{"formula": "Mn2CoCsO6", "sg": "P63/mcm, #193", "xc": "r²SCAN+U", "incompressibility [GPa]": 70}
{"formula": "chromium tantalate", "sg": "P2/m, #10", "xc": "r²SCAN+U", "incompressibility [GPa]": 168, "experiment": "CrTaO4 (alloy, P42/mnm): bulk modulus = 181 GPa"}
{"formula": "Mg5LaSb9Se9S11", "sg": "Cm, #8", "xc": "r²SCAN", "incompressibility [GPa]": 23}
{"formula": "BaLaThTe3", "sg": "P3m1", "xc": "r²SCAN", "incompressibility [GPa]": 52}
{"formula": "GeNb9O9Cl20F", "sg": "P1", "xc": "r²SCAN+D4", "incompressibility [GPa]": 22}
{"formula": "SnIn3O6", "sg": "R3, #146", "xc": "r²SCAN+rVV10", "incompressibility [GPa]": 164}
{"formula": "Ni2TiO4", "sg": "Fd-3m", "xc": "r²SCAN+U", "incompressibility [GPa]": 196}
{"formula": "PdCrF6", "sg": "P-1", "xc": "r²SCAN+U", "incompressibility [GPa]": 50}
{"formula": "MgCaTe2", "sg": "R-3m, #166", "xc": "r²SCAN+rVV10", "incompressibility [GPa]": 46}
{"formula": "IrGaSe3", "sg": "Pnma, #62", "xc": "r²SCAN+rVV10", "incompressibility [GPa]": 40}
{"formula": "MnNi3O4", "sg": "Pm-3m, #221", "xc": "r²SCAN+U", "incompressibility [GPa]": 196}
{"formula": "BeMgGeB5", "sg": "Cmce, #64", "xc": "r²SCAN", "incompressibility [GPa]": 139}
{"formula": "In2CaSe3", "sg": "P-3m1, #164", "xc": "r²SCAN+rVV10", "incompressibility [GPa]": 57}
{"formula": "SrPbLa2Ni2Ru2O12", "sg": "P1", "xc": "r²SCAN", "incompressibility [GPa]": 164}
{"formula": "VB3", "sg": "R-3m, #166", "xc": "r²SCAN", "incompressibility [GPa]": 230}
{"formula": "Zn2GeAs2I2", "sg": "P-4m2, #115", "xc": "r²SCAN+rVV10", "incompressibility [GPa]": 29}
{"formula": "Ni3CuO4", "sg": "C2/m, #12", "xc": "r²SCAN+U+rVV10", "incompressibility [GPa]": 203}
{"formula": "Pr4Na5Ge4O16F", "sg": "I-4, #82", "xc": "r²SCAN", "incompressibility [GPa]": 88}
{"formula": "La3CaSi8", "sg": "P6/mmm, #191", "xc": "PBEsol", "incompressibility [GPa]": 78}
{"formula": "LaZn2NbN4", "sg": "I-42m", "xc": "r²SCAN", "incompressibility [GPa]": 126}
{"formula": "Hf5Al6C9", "sg": "P-3m1", "xc": "r²SCAN", "incompressibility [GPa]": 209}
{"formula": "Se5S", "sg": "C2, #5", "xc": "r²SCAN+rVV10", "incompressibility [GPa]": 20}
{"formula": "yttrium borate", "sg": "R-3c, #167", "xc": "PBEsol", "incompressibility [GPa]": 146, "experiment": "YBO3 (monoclinic pseudo-vaterite, C2/c): bulk modulus = 164 GPa (high-pressure powder XRD)"}
{"formula": "GaSc4Ge3O4", "sg": "P-4m2, #115", "xc": "r²SCAN", "incompressibility [GPa]": 105}
{"formula": "PtMnO4", "sg": "P21/c, #14", "xc": "r²SCAN+U", "incompressibility [GPa]": 127}
{"formula": "Ga2AgAsS2", "sg": "Cmc21, #36", "xc": "r²SCAN", "incompressibility [GPa]": 67}
{"formula": "MoLi4O5", "sg": "C2/c, #15", "xc": "r²SCAN+U", "incompressibility [GPa]": 98}
{"formula": "beta-KSiH3", "sg": "Pnma", "xc": "r²SCAN", "incompressibility [GPa]": 13}
{"formula": "U2Pa2C3", "sg": "C2/m, #12", "xc": "r²SCAN", "incompressibility [GPa]": 90}
{"formula": "AlGaBeO4", "sg": "Pnma, #62", "xc": "r²SCAN", "incompressibility [GPa]": 228}
{"formula": "RuLi2Si3", "sg": "P63/mmc, #194", "xc": "r²SCAN", "incompressibility [GPa]": 109}
{"formula": "Cr4O5S", "sg": "P321, #150", "xc": "r²SCAN+U", "incompressibility [GPa]": 196}